Calculated properties

Formula & Space group & System & Functional & Remark & Result & observed \\
\hline
barium carbide (BaC$_2$) & C2/c, monoclinic & (010) face, slab thickness = 4.7 Å & HSE06 hybrid DFT & - & CBM depth below vacuum 1.2 eV & - \\
Sc$_8$C$_2$O & C2/m, monoclinic & (110) face, slab thickness = 5.6 Å & DFT-LDA & - & WF 3.1 eV & - \\
rhombohedral CrCl3 & R-3 & - & r2SCAN+rVV10 & - & mean atomic volume 22 Å3/atom & CrCl3 (P3212): volume 22.60 Å³/atom (diffraction) \\
Pd$_2$B & Pnnm, orthorhombic & (110) face, slab thickness = 10.4 Å & HSE06 hybrid DFT & - & near-Fermi-level density of states (DOS, window half-width ≈ 0.2 eV) 0.218 states/eV per atom & - \\
iron dititanate (FeTi$_2$O$_5$) & P$\bar{1}$, triclinic & $\mathrm{F_{O}}$ (next to 2 Fe and 2 Ti), on 1 of 20 sublattice sites & HSE06 hybrid DFT & doubtful: it includes the strain energy of another functional's geometry & substitution energy E$_{sub}$ 0.0 eV & - \\
BaPdAg & P$\bar{6}$m2, hexagonal & $\mathrm{Cd_{Ag}}$, on 1 of 12 sublattice sites & DFT (PBEsol) & - & near-Fermi-level density of states (DOS, window half-width ≈ 0.4 eV) 0.378 states/eV per atom & - \\
chromium gallium carbide MAX phase & P6$_3$/mmc, hexagonal & $\mathrm{Hg_{Ga}}$, on 1 of 8 sublattice sites & MACE-MPA-0 (machine-learned potential) & - & substitution energy E$_{sub}$ 1.3 eV & - \\
Cd$_6$STe$_5$ & P3m1, trigonal & neutral $\mathrm{Va_{Cd}}$ (site 1 of 6), supercell of 36 atoms & r2SCAN meta-GGA & doubtful: the moment doesn't fit the electron count, so bands are partly filled on this k-mesh & theoretical largest spacing between adjacent energy levels near the Fermi level 1.305 eV; theoretical ε(lowest unoccupied) − ε(highest occupied) 0.000 eV & - \\
Y$_8$ZnAl$_2$ & P$\bar{1}$, triclinic & $\mathrm{La_{Y}}$ (next to 2 Al, 10 Y and 1 Zn), on 1 of 24 sublattice sites & BLYP & - & near-Fermi-level density of states (DOS, window half-width ≈ 0.4 eV) 1.116 states/eV per atom & - \\
Au5Zn2Al2 & C2/m & (010) surface, 4.4 Å film & r2SCAN meta-GGA & - & surface energy 0.8 J/m² & - \\
CdIn2SiAs4 & I-42m & - & HSE06 hybrid DFT & - & cell length a 6.007 angstrom; lattice parameter c 11.58 angstrom; density 5.322 g/cc; ⟨d$_{NN}$⟩ 2.470 angstrom; average distance d$_{avg}$ from In to the 4 nearest atoms 2.633 angstrom & - \\
Ti$_3$TaNb$_2$Ge$_4$ & Amm2, orthorhombic & - & PET-OMat-S (machine-learned potential) & - & enthalpy of formation -0.6 eV per atom & - \\